Calculated properties

RuNi (P4/mmm), uniaxially strained by -1.5% along [100]; DFT (PBEsol); average volume per atom: 11.9 Å³/atom
Sc5AlN6 (P31m); DFT (PBE); average volume per atom: 13.0 Å³/atom
Cu3NiAl4 (R3); DFT (PBE); average volume per atom: 13.4 Å³/atom
Li3Hg (Fm-3m), +1.6% biaxial strain in the (110) plane; DFT (PBEsol); average volume per atom: 17.4 Å³/atom [experiment: unstrained Li3Hg (Fm-3m): volume = 17.65 Å³/atom (diffraction)]
Ag2CdSn (P3m1), +3% biaxial strain in the (10-10) plane; DFT (PBE); average volume per atom: 21.8 Å³/atom
TaNbO5 (P21/m), (001)-plane biaxial strain: -0.8%; DFT (PBE); average volume per atom: 14.1 Å³/atom
TaMo3S8 (P-6m2), (0001)-plane biaxial strain: +1.5%; GFN1-xTB (tight binding) (remark: doubtful: it relaxed to a cell whose proportions differ from the given one's by over 8%); average volume per atom: 18.1 Å³/atom
WIr2Al (Fm-3m); MACE-MPA-0 (machine-learned potential); average volume per atom: 14.8 Å³/atom
InAl2PAs2 (Imm2), (010)-plane biaxial strain: -1.2%; DFT (PBE); average volume per atom: 24.0 Å³/atom
La3YV4O16 (C222); PBE+U; average volume per atom: 15.1 Å³/atom
fergusonite lanthanum niobate (C2/c), (010)-plane biaxial strain: -1%; DFT (PBEsol); average volume per atom: 13.5 Å³/atom [experiment: unstrained LaNbO4 (C2/c): volume = 13.85 Å³/atom (diffraction)]
MgCd3Zn2Te6 (P3m1); BLYP; average volume per atom: 36.0 Å³/atom